Computed values

CaMo2Ge2C (space group P4/mmm), neutral Ca-on-Mo antisite, 24-atom cell, from the pure elements | N12 (remark: doubtful: it includes the strain energy of another functional's geometry) | E_form: 2.01 eV
VW8Mo4 (space group R-3m) | PET-OMat-S (machine-learned potential) | bulk modulus: 274 GPa
Ni3CoFe (space group R3m, no. 160) | PET-OMat-S (machine-learned potential) | isotropic shear modulus μ (Hill approximation): 88.87 GPa | aggregate Young's modulus Y (VRH): 227.6 GPa | c11: 316.6 GPa | c12: 122.5 GPa | c13: 79.65 GPa | c33: 359.3 GPa
SnAs (space group R3m, no. 160), 2D sheet, 1 layer | rVV10 | ionization potential (IP): 5.46 eV
TlYSSe(11-20) slab (space group P63mc, no. 186), 10.1 Å film | HISS | calculated lowest direct bandgap: 2.736 eV
Pt8CuAg3Ga4 (space group Immm) | SG4 (remark: doubtful: it includes the strain energy of another functional's geometry) | mixing enthalpy with respect to I4/mmm Pt2CuGa and I4/mmm Pt2AgGa: -0.872 meV atom⁻¹
TiPt4 (space group Imma) | DFT (r2SCAN) | DOS within ~0.2 eV of EF: 0.639 states/eV per atom
AlNiRuNb(110) slab (space group F-43m, no. 216), 6.4 Å film | hybrid DFT (HSE06) (remark: doubtful: it includes the strain energy of another functional's geometry) | surface energy γ: 2.03 J m-2
Co2FeAl (space group Fm-3m) | DFT (r2SCAN) | unit-cell parameter a: 5.656 Å; vs observed: a = 5.74 Å
Y2MgF8(010) slab (space group C2/m, no. 12), 10.5 Å film | hybrid DFT (HSE06) | average distance from each atom to its closest neighbor: 2.063 Å | height difference between the highest and lowest nuclei in the film: 9.641 Å | min. internuclear distance: 1.892 Å
Cu2HfSe3 (space group P21/m), neutral Cu-on-Hf antisite, 24-atom cell, from the pure elements | DFT (LDA) (remark: doubtful: it includes the strain energy of another functional's geometry) | E_form: 4.27 eV
Y4SbBi3 (space group P2/c, no. 13), Te(Bi) (site 3 of 3), 16.7% Te | hybrid DFT (HSE06) | DOS within ~0.4 eV of EF: 0.173 states/eV per atom
Fe5Ge3 (space group C2/c, no. 15), Co(Fe) (site 1 of 3), 1 in 20 | DFT (PBEsol) | substitution energy E_sub: -0.14 eV
La2AgIn3 (space group P3m1), (11-20) surface, 9.8 Å film | r2SCAN+SOC | DOS within ~0.2 eV of EF: 0.722 states/eV per atom
Pd5Fe4(110) slab (space group I4/mmm, no. 139), 11.3 Å film | optB88-vdW | net spin moment: 1.51 μB/atom
ZrCr2S4(001) slab (space group C2/m, no. 12), 16.2 Å film | DFT (r2SCAN) (remark: doubtful: it includes the strain energy of another functional's geometry) | surface energy γ: 0.40 J m-2